K2O4SiSr (space group I-42m, No. 121) by MACE-MPA-0 (machine-learned potential) → lowest zone-centre optic mode frequency (negative when imaginary) 30.49 cm⁻¹
Ni8Sn (space group I4/mmm), -3% biaxial strain in the (001) plane by SevenNet-l3i5 (machine-learned potential) (remark: without LO-TO splitting) → highest-frequency Γ mode without LO–TO splitting 281 cm⁻¹
AlOPTe3 (space group P1, No. 1) by DFT (r2SCAN) → average volume per atom 30.2 Å³ per atom
low quartz (O2Si) by Tersoff (force field) → average volume per atom 13.7 Å³ per atom; vs experiment: volume 12.55 Å³/atom (diffraction)
HfV2Al3In (space group Fmm2) by hybrid DFT (HSE06) → formation energy from the elements -0.26 eV per atom
aluminum tantalum niobium sulfide (Al2TaNbS8) (space group Immm, No. 71) by DFT (r2SCAN) → average volume per atom 19.9 Å³ per atom
CuAuAgIn intermetallic (space group P4_2/mmc, No. 131) by DFT (r2SCAN) → calculated electronic band gap 0.00 eV
InBiCl6 (space group P312) by HSE06+D3 → lowest zone-centre optic mode frequency (negative when imaginary) 37.08 cm⁻¹